First-principles data

| Compound | Space group | Functional | ΔE_f [eV atom⁻¹] | lab value |
|---|---|---|---|---|
| La2ScAl3 | #166 | r2SCAN | -0.47 | - |
| Si2Te | #13 | HSE06+D3 | 0.04 | - |
| Mg2Cu3Ge | #194 | r2SCAN | -0.21 | - |
| Mg2InTaO6 | #146 | r²SCAN+rVV10 | -2.81 | - |
| NaNbO3 | #62 | r2SCAN | -2.73 | NaNbO3 (Pbcm): formation enthalpy = -1315.9 kJ/mol, or -2.7277 eV/atom (298 K) |
| NaAgCd2F6 | Pmc21 | r²SCAN+rVV10 | -2.30 | - |
| FeCo4Al3 | #229 | r2SCAN | -0.43 | - |
| Y2Ni3 | Cmce | r2SCAN | -0.36 | - |
| B2 YRh | - | r2SCAN | -0.87 | formation enthalpy = -152.2 kJ/mol (powder, direct synthesis calorimetry at 1473 K) |
| CuAsTe | #62 | r²SCAN+rVV10 | -0.05 | - |
| SrDy2O4 | #62 | r²SCAN+rVV10 | -3.71 | - |
| Cu2Al2Te3S | #5 | HSE06 | -0.60 | - |
| TlICl4 | Fddd | r2SCAN | -0.60 | - |
| W3B2 | #127 | r2SCAN | -0.28 | - |
| Cu2ZnSnSeS3 | #8 | HSE06 | -0.57 | - |
| Mn2TiO4 | #74 | r²SCAN+U | -2.57 | Mn2TiO4 (phase not stated): formation enthalpy = -1750 kJ/mol, or -2.5904 eV/atom (298 K) |